DFT results

formula  space group  observed  functional  theoretical bandgap [eV]
Sb2SiS3F4  C2  -  HSE06 hybrid DFT  2.9
Pb2LiRbTe3  P-6m2  -  r2SCAN+rVV10  1.5
TiNa2O3  C2/c  -  DD-r2SCANH  7.0
PbNaSCl  P4/mmm  -  HSE06 hybrid DFT  1.3
HgGeF6  R-3  -  HSE06 hybrid DFT  4.9
B1 potassium fluoride  -  band gap 10.8 eV  HSE06 hybrid DFT  8.3
Cs2Nb3TcO12  R3m  -  DD-r2SCANH with spin-orbit coupling  3.1
ScCdAgI6  P312  -  HSE06 hybrid DFT  1.9